At the r2SCAN+rVV10 level, cubic Fe1 Ru1 Sn1 Zr1 in F-43m shows a volume of 15.9 Å³/atom. At the r²SCAN level, monoclinic Ba1 N1 Na1 Nb2 O5 in Cm shows a volume of 13.5 Å³/atom. At the r²SCAN level, tetragonal Ga1 Se2 in I41 shows a volume of 27.5 Å³/atom. At the HSE06 level, trigonal Al1 Mg1 P1 S1 in P3m1 shows a volume of 21.6 Å³/atom. At the r2SCAN+rVV10 level, GeSeS in I212121 shows a volume of 25.2 Å³/atom. According to r2SCAN+rVV10, tetragonal scheelite BiVO4 in I41/a has a volume of 12.6 Å³/atom. Measurements on BiVO4 (Pbcn) find a volume of 13.46 Å³/atom (diffraction). According to r²SCAN, Dy6MoO12 in P21/c has a volume of 13.6 Å³/atom. According to r2SCAN+U, hexagonal Co4 Nb1 O7 Tl1 in P63mc has a volume of 12.7 Å³/atom. According to r²SCAN, cubic Al2 Mn1 Ru1 in Fm-3m has a volume of 13.6 Å³/atom. At the r2SCAN+rVV10 level, rhombohedral sodium trioxovanadate(V) in R3c shows a volume of 10.6 Å³/atom. In the lab, NaVO3 (Cc) shows a volume of 13.74 Å³/atom (diffraction). At the r²SCAN level, cubic Co7 Cu1 Fe8 in Pm-3m shows a volume of 11.5 Å³/atom. According to HSE06, tetragonal ordered Ga0.2Al0.8As in I-4 has a volume of 22.9 Å³/atom. According to r2SCAN+D4, rhombohedral cupric sulfide in R-3m has a volume of 17.4 Å³/atom. In experiments on CuS (P63/mmc), the volume is 17.01 Å³/atom (diffraction). According to r²SCAN, cubic elemental phosphorus in I213 has a volume of 19.5 Å³/atom. Experimentally, P (Cmce) has a volume of 19.03 Å³/atom (293 K, diffraction). According to r²SCAN, NaMgH3 in Pnma has a volume of 11.0 Å³/atom. In the lab, it shows a volume of 11.38 Å³/atom (diffraction). According to r²SCAN, triclinic Al2 Mg1 O10 Si3 in P-1 has a volume of 9.3 Å³/atom.